Simulation summary

formula	symmetry	case	functional	volume [Å³/atom]	experiment
ordered MgS0.4Te0.6	I-4m2	-	SCAN+rVV10	28.4	-
BrRb	P63/mmc	-	PET-MAD-S 1.6 (machine-learned potential)	41.6	BrRb (Fm-3m): volume 40.65 Å³/atom (diffraction)
ordered ZnGe0.5Si0.5As2	I-42m	-	DFT-HSE06	22.2	-
ordered Rb0.5K0.5CaAs	P4mm	-	DFT-PBEsol	33.2	-
TiW3	C2/m	-	DFT-HSE06	15.8	-
ordered In0.5Ga0.5P0.5Sb0.25As0.25	P2	-	DFT-PBEsol	25.4	-
Cl6HgMgZn	Cm	-	rVV10	23.5	-
Cl3GeNa	R3c	-	vdW-DF2	27.8	-
CdI2-type Te2V	-	-	HSE06+D3(BJ)	23.9	Te2V (C2/m): volume 24.47 Å³/atom (diffraction)
ordered Rb0.5Cs0.5ScSe2	P-6m2	-	TM	27.8	-
Cl2F2RbSc	P4/mmm	-	DFT-PBEsol	22.8	-
MgZn4Se3Te2	Cm	+2% biaxial strain in the (001) plane	DFT-r2SCAN	26.3	-
InTi5	P-62m	+0.5% biaxial strain in the (0001) plane	DFT-r2SCAN	18.0	-
CuGaLaSc	F-43m	-	DFT-r2SCAN	22.1	-
BeHg2Te4Zn	Pmm2	-	r2SCAN+rVV10+SOC	29.5	-
PtSn2	Pnnm	-	MS-B86bl	23.0	PtSn2 (Fm-3m): volume 22.25 Å³/atom (diffraction)